Simulation summary

- SrO (space group P-3m1): revTPSS volume per atom 17.2 Å³/atom [lab value: SrO (Fm-3m): volume 17.18 Å³/atom (diffraction)]
- orthorhombic barium yttrium oxide (BaY$_2$O$_4$) (space group Pmmn, orthorhombic), (100) surface plane: band alignment in G0W0 (on r2SCAN's bands) G0W0 ionization potential of the most stable surface 3.99 eV, depth of the G0W0 quasiparticle conduction band edge below the vacuum level -1.70 eV
- orthorhombic PdS2 (space group Pbca): r2SCAN+rVV10 E$_{exfol}$ 26.3 meV/Å^2, exfoliation energy E$_{exf}$ (dispersion term omitted) 9.2 meV/Å^2
- orthorhombic copper vanadium oxide (Cu$_3$VO$_4$) (space group Pmn2$_1$, orthorhombic): r2SCAN+U net magnetic moment μ 0.00 μ_B/atom